Calculated properties

At the HSE06 level, LiBrO3 [Pnma, orthorhombic] shows a calculated least direct gap of 6.07 eV and a calculated band gap with spin-orbit coupling of 5.77 eV. As measured, MgGeN2 (Pna21) has a band gap of 4.28 eV (film, optical transmittance). At the r²SCAN level, orthorhombic MgGeN2 [Pna21, orthorhombic] shows a calculated least direct gap of 3.35 eV and a calculated band gap with spin-orbit coupling of 3.35 eV. According to HSE06, NaHoTe2 [R-3m, rhombohedral] (remark: 4f levels left out) has a calculated least direct gap of 3.03 eV. According to HSE06+D3, AgZn2AlS4 [Pmn21, orthorhombic] has a calculated least direct gap of 3.41 eV, a density of 4.11 g/cm³ and an energy above competing phases of 9 meV/atom. Experiment gives In4Se3 (Pnnm) a band gap of 0.65 eV (approximate). According to HSE06, In4Se3 [Pnnm, orthorhombic] has a calculated least direct gap of 0.62 eV. At the HSE06+D3 level, AgSi2SbAs2 [Cmc21, orthorhombic] shows a calculated least direct gap of 1.08 eV, a density of 5.23 g/cm³ and an energy above competing phases of 165 meV/atom. At the HSE06 level, ZnGa2TiN4 [I-42m, tetragonal] shows a calculated least direct gap of 4.51 eV, a density of 5.49 g/cm³ and an energy above competing phases of 43 meV/atom. According to HSE06, Na3Co3Ge4O14 [Cm] has a calculated least direct gap of 4.70 eV. According to HSE06, CuScTe2 [P3m1] has a calculated least direct gap of 1.62 eV, a density of 5.75 g/cm³ and an energy above competing phases of 33 meV/atom. According to HSE06, HgBeSe2 [I-42d, tetragonal] has a calculated least direct gap of 1.86 eV and a calculated band gap with spin-orbit coupling of 1.76 eV. At the r²SCAN level, LiAgPbTe2 [P3m1, trigonal] shows a calculated least direct gap of 1.30 eV. According to HSE06, CaAl2TiN4 [Pc] has a calculated least direct gap of 3.35 eV and a density of 3.35 g/cm³. At the HSE06 level, CsYMnSe3 [Cmcm, orthorhombic] shows a calculated least direct gap of 3.03 eV. At the r²SCAN level, CdZn2Sb3 [P21/c, monoclinic] shows a calculated least direct gap of 0.44 eV. According to HSE06, SbB3O6 [P213, cubic] has a calculated least direct gap of 6.38 eV, a calculated band gap with spin-orbit coupling of 6.25 eV, a density of 1.04 g/cm³ and an energy above competing phases of 19 meV/atom. According to HSE06, MgBeSe2 [I-42d, tetragonal] has a calculated least direct gap of 3.62 eV. At the HSE06 level, GaSiPN4 [I212121] shows a calculated least direct gap of 5.01 eV. At the HSE06 level, KNaLiAs [P-3m1, trigonal] shows a calculated least direct gap of 1.00 eV. At the HSE06 level, Li5Nb5Rh5Tl2In3 [C2, monoclinic] shows a calculated least direct gap of 1.35 eV and a calculated band gap with spin-orbit coupling of 1.12 eV. According to HSE06, In4S3 [P2/m, monoclinic] has a calculated least direct gap of 1.41 eV. When Bi2Sn2Se5 (orthorhombic) is measured, the density is 6.7046 g/cm³ (calculated from X-ray cell). According to HSE06+D3, Bi2Sn2Se5 [P-3m1, trigonal] has a calculated least direct gap of 0.38 eV, a density of 7.26 g/cm³ and an energy above competing phases of 19 meV/atom. According to HSE06, Al2V2S5 [R3m, rhombohedral] has a calculated least direct gap of 1.84 eV. Measurements on CuInS2 (I-42d) find a band gap of 1.54 eV (direct). At the HSE06 level, CuInS2 [Pmc21, orthorhombic] shows a calculated least direct gap of 1.19 eV. According to HSE06, KReN2 [P63/mmc] has a calculated least direct gap of 2.31 eV. According to HSE06, AlBAs2 [I-42d, tetragonal] has a calculated least direct gap of 1.46 eV and a calculated band gap with spin-orbit coupling of 1.36 eV. According to HSE06, SrMgZnN2 [P3m1, trigonal] has a calculated least direct gap of 2.10 eV. According to HSE06, Ca3Al2Si3O12 [Ia-3d, cubic] has a calculated least direct gap of 7.07 eV. According to PBE0, CaSi4(CN2)3N4 [P2, monoclinic] has a calculated least direct gap of 5.98 eV, a density of 2.21 g/cm³ and an energy above competing phases of 115 meV/atom. At the HSE06 level, LuYO2S [P3m1] shows a calculated least direct gap of 4.31 eV. At the HSE06 level, Ca2Pt3O8 [R-3m, rhombohedral] shows a calculated least direct gap of 3.07 eV. According to HSE06, Tl2Cd2O3 [P21/c, monoclinic] has a calculated least direct gap of 1.19 eV, a density of 8.53 g/cm³ and an energy above competing phases of 183 meV/atom. According to HSE06, Be3P2 [Pmma, orthorhombic] has a calculated least direct gap of 1.19 eV.